Calculated properties

Compound	Space group	Case	Functional	Remark	Result	experiment
tetragonal WGeSi(100) surface	I4mm	9.8 Å thin film	PBEsol	-	E_surf 2.56 J m-2	-
tetragonal scheelite bismuth vanadium tetraoxide(001) surface	I41/a	5.8 Å thin film	r2SCAN	-	calculated E_g (direct) 3.061 eV	-
Ga2AlPAs2	I-4m2	(100) surface, 7.9 Å film	HSE06@PBE	-	electron affinity 3.85 eV	-
hexagonal ordered Ta0.5Nb0.5P	P-6m2	-	LAK	-	D(E) averaged from about 0.4 eV below to about 0.4 eV above E_F 0.499 states/eV per atom	-
monoclinic ordered Mg0.5Zn0.5O(010) surface	Cm	6.5 Å thin film	PBE+D3	doubtful: it includes the strain energy of another functional's geometry	E_surf 1.48 J m-2	-
orthorhombic ordered Ga0.75Al0.25N	Amm2	-	HSE06	-	calculated largest energy gap near the Fermi level 3.567 eV; calculated energy gap between occupied and unoccupied states 3.567 eV	Ga0.75Al0.25N (alloy, amorphous): optical gap = 4.1 eV (film, from transmission cutoff near 300 nm, UV-visible transmission)
trigonal Hf2TaS5Se	P3m1	neutral sulfur vacancy (V_S) (site 2 of 5), 36 atoms per supercell, pure elements as reference	PET-MAD-S 1.6 (machine-learned potential)	doubtful: it includes the strain energy of another functional's geometry	energy of formation 3.93 eV	-
CdHgSeTe	P3m1	(11-20) surface, 4.5 Å film	LDA	doubtful: it includes the strain energy of another functional's geometry	E_surf 0.24 J m-2	-
1T-SnSSe	-	isolated sheet, 1L nanosheet	PBE+D3(BJ)	doubtful	electron affinity 5.03 eV	-
cubic ordered Sc0.25In0.75N	Pm-3m	zirconium at the scandium position (Zr_Sc), 1 in every 4 substituted	PBE	doubtful: it includes the strain energy of another functional's geometry	substitution energy 0.63 eV	-
CoZnTe2	P-3m1	(10-10) surface, 7.3 Å film	SevenNet-l3i5 (machine-learned potential)	-	E_surf 0.28 J m-2	-
B2 YRh	Pm-3m	(110) surface, 9.6 Å film	PBEsol	-	work function Φ 3.63 eV	-
MgPb	-	film, in (100) orientation,, thickness ≈ 11 Å, indices referred to the ordered cell, Li substituted for the outermost Mg	WC	-	work function Φ 3.41 eV	-
BiSbSeTe2	-	isolated sheet	PBE+D3(BJ)	doubtful	electron affinity 4.49 eV	-
cubic ReSTe(001) surface	F-43m	10.0 Å thin film	HSE06	doubtful: the k-mesh, or the interpolation on it, may be too coarse	work function Φ 4.73 eV	-
MnCoPd2	Pmmm	-	PBE	-	magnetic moment per atom 1.61 μB/atom	-
theta-aluminum(III) oxide(100) surface	C2/m	5.8 Å thin film	PBE	-	E_surf 0.56 J m-2	Al2O3 (phase not stated): mean surface energy = 0.905 J/m² (face)
monoclinic GeBiSbTe4	Pm	isolated sheet, 2-layer	r2SCAN+rVV10	doubtful	electron affinity 4.19 eV	-
orthorhombic Co3Cu2	Immm	-	MEAM (force field)	-	lowest q = 0 optical phonon frequency ν_opt (minus sign if imaginary) 107.8 cm^-1	-
rhombohedral ordered Sc0.5Al0.5N(11-20) surface	R3m	11.5 Å thin film	PBE	-	valence band maximum below the vacuum level 4.12 eV	-
monoclinic ordered Mg0.1Zn0.1Cd0.8Se	Pm	-	PET-OMAD-S (machine-learned potential)	-	transverse wave speed c_T in a polycrystalline solid 1.675 km/s; Debye temperature from elastic constants 186.4 K	-
monoclinic ordered In0.4Ga0.4Al0.2As(010) surface	Cm	8.2 Å thin film	SCAN	doubtful: it includes the strain energy of another functional's geometry	E_surf 0.65 J m-2	-
trigonal In2Ga3AlP6	P3m1	neutral gallium vacancy (V_Ga) (site 2 of 3), 36-atom simulation cell	HSE06+D4	doubtful: the moment doesn't fit the electron count, so bands are partly filled on this k-mesh	calculated largest energy gap near the Fermi level 1.048 eV; calculated energy gap between occupied and unoccupied states 0.000 eV; total magnetic moment per cell 2 μ_B; max. atomic spin moment m_s 0.272 μ_B	-
Zr2Se3S	Cm	sheet, 1 layer	revTPSS	-	calculated E_g (direct) 0.548 eV	-
CoCu	P-6m2	(11-20) surface, 6.1 Å film	PBEsol	-	work function Φ 4.57 eV	-
trigonal In9AlGa2Se12	P31m	-	vdW-DF2	doubtful: it includes the strain energy of another functional's geometry	ΔE_mix vs. P3m1 In3GaSe4 and P3m1 In3AlSe4 -2.650 meV atom⁻¹	-
rutile rhodium(IV) oxide(001) surface	-	7.7 Å thin film	PBEsol	-	E_surf 2.32 J m-2	-
chalcopyrite copper indium ditelluride	-	-	PBE	-	lattice constant a 6.302 angstrom; c 12.62 angstrom	a = 6.179, c = 12.36 Å
monoclinic GaAl2B3N6	Cm	neutral aluminum vacancy (V_Al) (4-fold site), 36 atoms per supercell, pure elements as reference	r2SCAN+D4	doubtful: it includes the strain energy of another functional's geometry	energy of formation 6.10 eV	-
trigonal ordered In0.5Ga0.5P	P3m1	-	PBEsol	-	lattice constant a 3.986 angstrom; c 6.593 angstrom; crystal density 4.512 g/cc; ⟨d_NN⟩ 2.405 angstrom; avg. distance from P to its 4 NNs 2.453 angstrom	-
rutile MgF2	P42/mnm	Au substituting for Mg, 1 in 8	HSE06@PBE	-	calculated energy gap between occupied and unoccupied states 2.598 eV; total magnetic moment per cell 1 μ_B; max. atomic spin moment m_s 0.654 μ_B	-
rhombohedral ordered In0.5Ga0.5P0.5Sb0.5	R3m	-	optB88-vdW	-	D(E) averaged from about 0.2 eV below to about 0.2 eV above E_F 0.140 states/eV per atom	-